Calculated properties

[DFT (PBEsol)] ordered Hf0.75Zr0.25N (space group Pm-3m): cell volume per atom = 11.4 Å3/atom
[DFT (PBE)] silicon dioxide (space group P6_222): cell volume per atom = 14.0 Å3/atom [lab value: volume 13.23 Å³/atom (diffraction)]
[DFT (PBE)] Tl3NSe3 (space group R3m): cell volume per atom = 27.8 Å3/atom
[MACE-MPA-0 (machine-learned potential)] ordered ZnSn0.25Ge0.25Si0.5O3 (space group R3): cell volume per atom = 10.3 Å3/atom
[PET-MAD-S 1.6 (machine-learned potential)] HfZrW3Ti3Si8 (space group Pmm2) (remark: doubtful: it relaxed to a cell whose proportions differ from the given one's by over 8%): cell volume per atom = 15.6 Å3/atom
[SevenNet-0 (machine-learned potential)] zinc-blende tin monocarbide: cell volume per atom = 16.4 Å3/atom
[r2SCAN meta-GGA] iridium(IV) selenide (space group C2/m): cell volume per atom = 19.6 Å3/atom [lab value: IrSe2 (Pnma): volume 19.35 Å³/atom (diffraction)]
[MACE-MPA-0 (machine-learned potential)] SnSiGeO6 (space group P1): cell volume per atom = 15.3 Å3/atom
[PET-OMat-S (machine-learned potential)] LaCo3NiZn (space group P-6m2): cell volume per atom = 15.0 Å3/atom
[DFT (PBEsol)] AlTaO4 (space group C2/c): cell volume per atom = 9.4 Å3/atom [lab value: AlTaO4 (C2/m): volume 11.73 Å³/atom (diffraction)]
[PET-OMat-S (machine-learned potential)] B4 magnesium selenide: cell volume per atom = 27.0 Å3/atom
[DFT (PBEsol)] Ru2ZnSi (space group P4/mmm): cell volume per atom = 12.8 Å3/atom